DFT results

r²SCAN predicts that IrO4Sn (Cmmm, no. 65) has a volume per atom of 11.5 Å³/atom.
r²SCAN gives Mg2N8Si5 (Pmn2_1, no. 31) an enthalpy of formation of -1.20 eV per atom.
r²SCAN gives the (210) surface of CoBe (Pm-3m) a surface formation energy of 2.57 J/m2.
r²SCAN predicts that the (112) surface of Ti6AuGa5 (Immm) has a surface formation energy of 1.77 J/m2.
r²SCAN gives the (100) surface of Mn3Co4Al (I4/mmm) a work function Φ of 4.54 eV.
diffusion Monte Carlo on cohesion (with LDA's fixed nodes) predicts that AlITe (Pnnm, no. 58) has a DMC atomization energy per atom of 3.14 eV per atom.
HSE06 predicts that CuGaHg2S4 (I-42m, no. 121) has a calculated energy gap of 1.11 eV.
r2SCAN+rVV10 gives a (01-18)-oriented BiScTe3 surface (R3m, no. 160) a surface formation energy of 0.47 J/m2.
diffusion Monte Carlo on cohesion (with LDA's fixed nodes) predicts that Al2MgN4Si (Pmn2_1, no. 31) has a DMC atomization energy per atom of 5.59 eV per atom.
r²SCAN gives Pr3Pd2Ge3 (Cmcm) (no spin) a ρ of 7.61 g/cm³ and a density of states at the Fermi energy of 0.323 per eV per atom.
r2SCAN+rVV10 predicts that a (201)-oriented ClTe surface (C2/m, no. 12) has a surface formation energy of 0.18 J/m2.
r²SCAN predicts that palladium has a largest local moment of 0.44 μ_B, a saturation magnetization of 0.32 T, an abs(P(EF)) of 79 % and an energy of the lowest non-ferromagnetic order relative to the ferromagnetic state of 12 meV per magnetic atom.
r²SCAN gives Ag6F12Sb (R-3, no. 148) a volume per atom of 15.8 Å³/atom.
r²SCAN gives AcO4Ta (I4_1/a, no. 88) a volume per atom of 15.3 Å³/atom.
r²SCAN gives a (10-10)-oriented Ga2Hf6Ru surface (P-62m, no. 189) a surface formation energy of 1.92 J/m2.
the RPA on the volume (on r2SCAN's orbitals) gives SrAl2O4 (P21) a RPA equilibrium volume of 13.77 Å³/atom. When it is measured, the volume is 13.71 Å³/atom (diffraction).
r²SCAN predicts that the (331) surface of Ni2TaGa (Fm-3m) (no spin) has a work function Φ of 4.78 eV.
r²SCAN gives SrP3 (C2/m) a magnetic moment of 0.00 μB/atom.
r²SCAN gives a (100)-oriented D03 triiron aluminide surface a surface formation energy of 2.19 J/m2.
r²SCAN predicts that La3N6Nb2 (I4/mmm, no. 139) has an incompressibility of 165 GPa.
r²SCAN gives GaNi2 (P6_3/mmc, no. 194) an enthalpy of formation of -0.30 eV per atom.
r2SCAN+U+rVV10 predicts that CoC4H2O4·3H2O (P-1, no. 2) has a shear modulus G of 14 GPa and a Young modulus of 37 GPa.
r²SCAN gives a (201)-oriented Ca3CdO4 surface (Cmmm, no. 65) a surface formation energy of 0.77 J/m2.
r2SCAN+D4 gives BiGeLiTe3 (P3m1, no. 156) an enthalpy of formation of -0.40 eV per atom.
diffusion Monte Carlo on cohesion (with LDA's fixed nodes) predicts that Cl4Li2Sr (I-42d, no. 122) has a DMC atomization energy per atom of 3.861 eV per atom.
r²SCAN gives a (01-13)-oriented AlCaHSi surface (P3m1, no. 156) (remark: may be polar) a surface formation energy of 0.96 J/m2.
HSE06 gives CaLiSb (Pnma, no. 62) a calculated minimum direct energy gap of 1.17 eV.
r²SCAN predicts that IrO12Sc6 (R-3, no. 148) has a ρ of 5.06 g/cm³, an energy relative to competing phases of 3 meV atom⁻¹ and a cohesive energy per atom of 6.62 eV per atom.
r2SCAN+rVV10 predicts that F6SnTl2 (P-3m1, no. 164) has an enthalpy of formation of -2.49 eV per atom.
r²SCAN predicts that Ag7Na6 (R-3m, no. 166) has an incompressibility of 36 GPa.
r²SCAN gives the (010) surface of Cs2CoSe2 (Ibam) an E_vac − E_VBM of 2.55 eV.
diffusion Monte Carlo on cohesion (with LDA's fixed nodes, against r2SCAN) predicts that potassium fluoride (Fm-3m, no. 225) has a diffusion Monte Carlo correction to the cohesive energy of 0.03 eV per atom.